Crystal	Symmetry	Theory	net magnetic moment μ [μ_B/atom]	experiment
CaCu3Mn4O12	Im-3, No. 204	PBE+U	0.75	-
TaBP	Pnma, No. 62	PBE	0.00	-
Co3GeO6	R3, No. 146	r²SCAN	0.00	-
Ba2MnReO6	R-3m	r²SCAN	0.20	Ba2MnReO6 (Fm-3m): saturation moment per atom 0.391 μB
(SBr2Cl)(SO3Br)	P-1	r²SCAN+D4	0.00	-
MgTi6Al	P-6m2, No. 187	r²SCAN	0.01	-
YbOsB4	Cmmm, No. 65	r²SCAN	0.00	-
LaScAl2	P4/mmm, No. 123	r²SCAN	0.00	-
AgAuIn6Bi2	P4mm, No. 99	r²SCAN	0.00	-
Ba3(PO4)2	R-3m, No. 166	r²SCAN	0.00	-
Rb2MgSiS4	Fddd, No. 70	r²SCAN+rVV10	0.00	-
NaBiHf2O6	Amm2, No. 38	HSE06	0.00	-
Be5P4N10	P-4, No. 81	PBE	0.00	-
LuCl3	C2/m, No. 12	r²SCAN	0.00	-
NiGaSiH	I4/mmm, No. 139	r²SCAN	0.00	-
CsBaPdS7	Cm, No. 8	r²SCAN+rVV10	0.00	-